Crystal  Space group  Case  Functional  Remark  Result  measured
bcc Sr  -  -  DFT-PBEsol  -  N(E) within ~0.4 eV of EF 1.291 states/eV per atom; (ρλ)_avg over directions 30.17 10⁻¹⁶ Ω m²  -
AlTaO4  C2/m, no. 12  neutral V_Al, 36-atom cell, chemical potentials of the pure elements  DFT (LDA)  doubtful: it includes the strain energy of another functional's geometry  formation energy E_f 14.0 eV  -
(010)-oriented GaAl2N3 surface  Imm2, no. 44  14.1 Å thick  MACE-MPA-0+D3(BJ) (machine-learned potential)  -  surface formation energy 2.6 J m⁻²  -
Ga5AlP3N3  Cm, no. 8  -  DFT-PBEsol  -  mixing energy relative to Ga5AlN6 and Ga5AlP6 in the Cm structure 167.4 meV/atom  -
FeCu  P4/mmm  -  DFT-PBE  without LO-TO splitting  top zone-centre optical mode 307 cm^-1  -
(11-20)-oriented MoIr surface  P-6m2, no. 187  8.3 Å thick  DFT-PBEsol  -  N(E) within ~0.2 eV of EF 1.100 states/eV per atom  -
alpha-GaGeTe  -  freestanding sheet, 1-layer  PBE+D3(BJ)  -  mean NN distance 2.521 Å; distance between the outermost atomic planes 8.261 Å; unit-cell parameter a 4.066 Å  -
sillimanite (Al2SiO5)  -  -  DFT-PBEsol  doubtful: it includes the strain energy of another functional's geometry  enthalpy of formation -3.0 eV/atom  formation enthalpy = -2587.8 kJ/mol (sillimanite, 298 K, adjusted within uncertainties for consistency among polymorphs, calorimetry and phase equilibria)
FeCoP2S6  C2, no. 5  freestanding sheet, 1-layer  rev-vdW-DF2  -  ionization energy 5.3 eV  -
Ag  Fm-3m  -  DFT-PBEsol  -  cell volume per atom 17 Å³ per atom  volume = 16.87 Å³/atom (diffraction)
Mg2SiGeN4  Pc  -  SevenNet-l3i5+D3(BJ) (machine-learned potential)  -  Hill-averaged shear modulus GH 90.83 GPa; Hill-averaged Young's modulus 230.2 GPa; highest Γ-point phonon frequency of the simulation cell 869.7 cm^-1; mixing energy relative to MgGeN2 and MgSiN2 in the Pna21 structure 6.989 meV/atom; Voigt-Reuss-Hill Poisson ratio ν_VRH 0.267; isotropic aggregate VP 8.668 km/s  -
CoRhAl2  P4/mmm  (110) surface, 4.2 Å film  DFT-PBE  -  WF 4.7 eV  -
(100)-oriented Li3Mo2AlO6 surface  C2/m, no. 12  4.5 Å thick  DFT-PBE  -  WF 3.9 eV  -
(001)-oriented MnP-type CoP surface  -  10.9 Å thick  DFT-PBE  doubtful: it includes the strain energy of another functional's geometry  surface formation energy 1.7 J m⁻²  -
(11-20)-oriented PdInSn surface  P3m1, no. 156  8.6 Å thick  DFT-PBE  doubtful  N(E) within ~0.2 eV of EF 0.479 states/eV per atom  -
B6C3SeS2  -  sheet  r2SCAN+rVV10  -  electron effective mass m* 0.46 mₑ  -